First-principles data

monoclinic Ba2Sb2S5 in P2_1/c, monoclinic was studied in r2SCAN, where its D_calc equals 4.326 g cm⁻³, its ⟨d_NN⟩ equals 2.617 Å, its lattice constant a equals 8.560 Å, its length of lattice vector b equals 9.060 Å, its lattice constant c equals 6.822 Å and its lattice parameter β (conventional cell) equals 100.1 deg.
rhombohedral gallium nitride (GaN) in R3m, rhombohedral (at 5 GPa) was studied in PBEsol (remark: without LO-TO splitting), where its highest phonon wavenumber at q = 0 (without LO–TO splitting) equals 724 cm-1. Measurements on GaN (F-43m) at ambient pressure find a highest zone-centre phonon of 552 cm⁻¹.